Computed values

Calculations on YAu7Al5 (space group Imm2) with DFT-r2SCAN (remark: metallic, and in good metals electrons carry most of the heat) yield a B/G of 2.80, a speed of longitudinal sound waves of 3.75 km/s, a transverse elastic wave velocity vt of 1.84 km/s, a mean sound speed of 2.07 km/s, a Debye temperature of 237 K and a glass limit of κ_lat of 0.61 W m⁻¹ K⁻¹.

Calculations on marcasite-type RuSb₂ with DFT-r2SCAN yield a B/G of 1.43, a speed of longitudinal sound waves of 5.24 km/s, a transverse elastic wave velocity vt of 3.15 km/s, a mean sound speed of 3.49 km/s, a Debye temperature of 373 K and a glass limit of κ_lat of 0.83 W m⁻¹ K⁻¹. As measured, it has a Debye temperature of 359 K (single crystal, calorimetric, specific heat).